Calculations on Y$_2$TaNbO$_8$ (P-4m2, tetragonal) (-1.5% isotropic strain within the (100) plane) with HSE06@PBE yield a calculated direct gap E$_g$,dir of 4.316 eV.
Calculations on B1 magnesium oxide with GW (G0W0@LDA) yield a calculated direct gap E$_g$,dir of 7.151 eV. In experiments on MgO (Fm-3m), the band gap is 7.6 eV.
Calculations on a sheet of CdPb3O4 (+2.4% biaxial strain in its plane) with HSE06@PBE yield a calculated direct gap E$_g$,dir of 2.568 eV.
Calculations on In$_7$GaTeSe$_7$ (P3m1, trigonal) (+1.5% [11-20]/[1-100] shear strain) with HSE06@PBE yield a calculated direct gap E$_g$,dir of 0.633 eV.
Calculations on tausonite (STO) (initial space group: Pm-3m) with DFT-LDA yield a calculated direct gap E$_g$,dir of 2.137 eV. When it is measured, the smallest direct gap is 3.75 eV (cubic perovskite, Γ-Γ).
With SCAN, we obtain for SrIn$_2$As$_2$ (P6$_3$/mmc, hexagonal) (uniaxial strain ∥ [11-20]: -2.4%) (remark: doubtful: the gap is so narrow that the bands may be crossed or inverted) a calculated direct gap E$_g$,dir of 0.031 eV.
Calculations on Hf$_2$Zr$_2$S$_3$Se$_5$ (P3m1, trigonal) (+3% biaxial strain in (0001), no Poisson relaxation) with HSE06@PBE yield a calculated direct gap E$_g$,dir of 2.101 eV.
With B3LYP, we obtain for In$_2$AlPAs$_2$ (Cm, monoclinic) a calculated direct gap E$_g$,dir of 2.028 eV.
With PBE0, we obtain for B4 magnesium sulfide a calculated direct gap E$_g$,dir of 5.130 eV.
With DFT-LDA, we obtain for HfTi3O8 (C222) (-1.5% biaxial strain in the (100) plane) a calculated direct gap E$_g$,dir of 2.154 eV.
Calculations on zinc silicon nitride (ZnSiN$_2$) (R3m, rhombohedral) (+1.6% biaxial strain in (0001), no Poisson relaxation) with PBE0@PBE yield a calculated direct gap E$_g$,dir of 2.522 eV.
Calculations on alpha-aluminium phosphate with PBE0@PBE yield a calculated direct gap E$_g$,dir of 8.475 eV.
Calculations on Ba$_2$ZrTiO$_6$ (P4mm, tetragonal) (+3% isotropic strain within the (001) plane) with GW (G0W0@PBE) yield a calculated direct gap E$_g$,dir of 3.907 eV.
With DFT-LDA, we obtain for W$_2$Mo$_2$Se$_7$Te (P3m1, trigonal) a calculated direct gap E$_g$,dir of 1.319 eV.
Calculations on rutile-type silica with DFT (PBEsol) yield a calculated direct gap E$_g$,dir of 5.659 eV. Experiment gives it an optical gap of 8.75 eV (single crystal, 290 K, optical absorption threshold).
With HSE06@PBE, we obtain for WZ aluminum arsenide (+3% isotropic strain within the (0001) plane) a calculated direct gap E$_g$,dir of 1.736 eV. When unstrained AlAs (F-43m) is measured, the smallest direct gap is 3.0 eV (approximate).
With DFT (PBE), we obtain for MgZn3S2Se2 (Pm) (+3.6% shear strain between [001] and [100]) a calculated direct gap E$_g$,dir of 1.600 eV.
Calculations on Ga$_2$AlInO$_6$ (R3, rhombohedral) with AM05 yield a calculated direct gap E$_g$,dir of 2.714 eV.
Calculations on barium aluminum tantalate (Ba$_2$AlTaO$_6$) (Fm-3m, cubic) with GW (G0W0@PBE) yield a calculated direct gap E$_g$,dir of 5.135 eV.
Calculations on Fe2P-type barium iodide with HSE06@PBE yield a calculated direct gap E$_g$,dir of 3.947 eV.
With HSE06@PBE, we obtain for MgCd2ZnS4 (P3m1) (+2% uniaxial strain along [1-100], other dimensions held) a calculated direct gap E$_g$,dir of 2.397 eV.
Calculations on Al$_3$P$_2$As (P3m1, trigonal) with GW (G0W0@PBE) yield a calculated direct gap E$_g$,dir of 3.129 eV.
With AM05, we obtain for CsRbPtI$_6$ (F-43m, cubic) (-2.4% biaxial strain in (111), no Poisson relaxation) a calculated direct gap E$_g$,dir of 0.264 eV.
Calculations on BaCaSn$_2$O$_6$ (Pm, monoclinic) with DFT (PBEsol) yield a calculated direct gap E$_g$,dir of 1.376 eV.